{"compound": "hafnium tin oxide (Hf2SnO6)", "space_group": "No. 60", "system": "start: r²SCAN", "method": "GW (G0W0@r2SCAN)", "computed band-gap energy [eV]": 6.11}
{"compound": "calcium iridium germanide (Ca3Ir4Ge4)", "space_group": "No. 217", "method": "r2SCAN", "net spin moment [μB/atom]": 0.00}
{"compound": "lanthanum gold silicide (LaAuSi)", "space_group": "No. 74", "method": "r2SCAN", "net spin moment [μB/atom]": 0.00}
{"compound": "Rb5Tl2In2I9", "space_group": "P-6m2", "method": "r2SCAN", "formation energy from the elements [eV atom⁻¹]": -1.23}
{"compound": "NiMnF4", "space_group": "Cmmm", "method": "PBE", "computed band-gap energy [eV]": 0.66}
{"compound": "thallium fluoride (TlF)", "space_group": "No. 194", "method": "PBE", "net spin moment [μB/atom]": 0.00}
{"compound": "cesium chromium arsenide (CsCr2As2)", "space_group": "No. 139", "method": "r2SCAN", "D_calc [g/cm³]": 4.68, "energy relative to the most stable decomposition products [meV atom⁻¹]": -52, "energy of cohesion [eV atom⁻¹]": 3.16, "total DOS at the Fermi energy [per eV per atom]": 0.34}
{"compound": "Sc-Ga compound Sc5Ga3", "space_group": "No. 65", "method": "r2SCAN", "computed band-gap energy [eV]": 0.00}
{"compound": "ytterbium copper phosphide (YbCuP)", "space_group": "No. 194", "method": "r2SCAN", "computed band-gap energy [eV]": 0.00}
{"compound": "Mn(BF4)F", "space_group": "No. 36", "method": "r2SCAN+U", "net spin moment [μB/atom]": 0.00}
{"compound": "potassium vanadium oxide (KVO3)", "space_group": "No. 15", "method": "r2SCAN+U", "cell volume per atom [Å³/atom]": 17.0, "measured": "KVO3 (Pbcm): volume 15.87 Å³/atom (diffraction)"}
{"compound": "MoN", "space_group": "P63/mmc", "method": "r2SCAN", "D_calc [g/cm³]": 9.05, "energy of cohesion [eV atom⁻¹]": 5.52, "total DOS at the Fermi energy [per eV per atom]": 0.73, "measured": "MoN (hexagonal): density 9.18 g/cm³ (theoretical density)"}
{"compound": "barium phosphide (BaP3)", "space_group": "No. 12", "method": "r2SCAN+rVV10", "D_calc [g/cm³]": 3.95, "energy relative to the most stable decomposition products [meV atom⁻¹]": 31, "energy of cohesion [eV atom⁻¹]": 4.03}
{"compound": "rhodium antimonide (Rh7Sb8)", "space_group": "No. 12", "method": "PBE", "net spin moment [μB/atom]": 0.00}
{"compound": "vanadium fluoride (V2F9)", "space_group": "No. 148", "method": "r2SCAN+U", "remark": "the magnetic order is undecided", "net spin moment [μB/atom]": 0.09}
{"compound": "Na-Ba-Nd-Zn compound NaBa11Nd6Zn36", "space_group": "No. 44", "system": "lithium interstitial (Li_i)", "method": "PBEsol", "remark": "4f moments left out", "binding energy of a single interstitial Li atom [eV]": -0.19, "insertion voltage for a single Li atom [V]": -0.19, "change in cell volume induced by one extra lithium atom [Å^3]": 12.5, "ΔM_tot of the cell on adding one Li atom [μB]": 0.00}
{"compound": "Cs2TlGaF6", "space_group": "Fm-3m", "method": "PBEsol, at 300 K with vibrations", "finite-temperature volume V at room temperature (DFT-PBEsol, vibrations included) [Å³/atom]": 19.53}
{"compound": "BiCuSCl2", "space_group": "No. 63", "method": "r2SCAN", "D_calc [g/cm³]": 5.68, "energy relative to the most stable decomposition products [meV atom⁻¹]": 31, "energy of cohesion [eV atom⁻¹]": 3.08}
{"compound": "calcium cadmium iridium oxide (Ca2CdIrO6)", "space_group": "No. 148", "method": "r2SCAN", "formation energy from the elements [eV atom⁻¹]": -1.91}
{"compound": "orthorhombic AgAlO2", "method": "r2SCANh", "computed band-gap energy [eV]": 2.13, "measured": "optical gap 2.8 eV (give or take 0.1, at an unstated temperature, by diffuse reflectance, on a powder)"}
{"compound": "Cs2NaScI6", "space_group": "Fm-3m", "method": "r2SCAN+rVV10", "cell volume per atom [Å³/atom]": 41.9}
{"compound": "Cr2SnS4", "space_group": "Imma", "method": "r2SCAN", "net spin moment [μB/atom]": 0.86}
{"compound": "thallium hafnium sulfide (Tl2HfS3)", "space_group": "No. 11", "method": "r2SCAN+rVV10", "formation energy from the elements [eV atom⁻¹]": -1.17}
{"compound": "Ca3Ni2Pb12", "space_group": "I4/mmm", "method": "r2SCAN", "net spin moment [μB/atom]": 0.00}